| Crystal | Space group | System | Functional | Volume [Å³/atom] | lab value |
|---|---|---|---|---|---|
| trigonal Hg₂SeTe | P3m1 | -2.4% uniaxial strain parallel to [11-20] | PET-OMAD-S (machine-learned potential) | 31.5 | - |
| rhombohedral SnHgSeTe | R3m | - | DFT (LDA) | 25.9 | - |
| FeB-type TiSi | Pnma | at 20 GPa | DFT (PBE) | 13.4 | - |
| trigonal SnSiO₄ | P-3m1 | - | DFT (PBEsol) | 21.9 | - |
| ScInAlN3 | P3m1 | - | DFT (r2SCAN) | 10.8 | - |
| rhombohedral Al₂PAs | R3m | - | DFT (PBEsol) | 21.6 | - |
| tetragonal tin diselenide | P4₂/mnm | - | MACE-MPA-0 (machine-learned potential) | 28.3 | SnSe2 (P-3m1): volume = 25.73 Å³/atom (diffraction) |
| trigonal Sr₄AlGa₃Si₄H₄ | P3m1 | - | MACE-MPA-0 (machine-learned potential) | 18.8 | - |
| orthorhombic Ho₂Ni₃Ga₉ | Cmcm | - | DFT (PBE) | 16.1 | - |
| L12 HfRh₃ | - | - | AM05 | 14.6 | volume = 14.96 Å³/atom (diffraction) |
| cubic Sn₄C₃Ge | P-43m | - | SevenNet-0 (machine-learned potential) | 18.8 | - |
| monoclinic W₃Mo₂N₅ | Cm | (100) plane strained biaxially by -1% | PET-OMat-S (machine-learned potential) | 10.2 | - |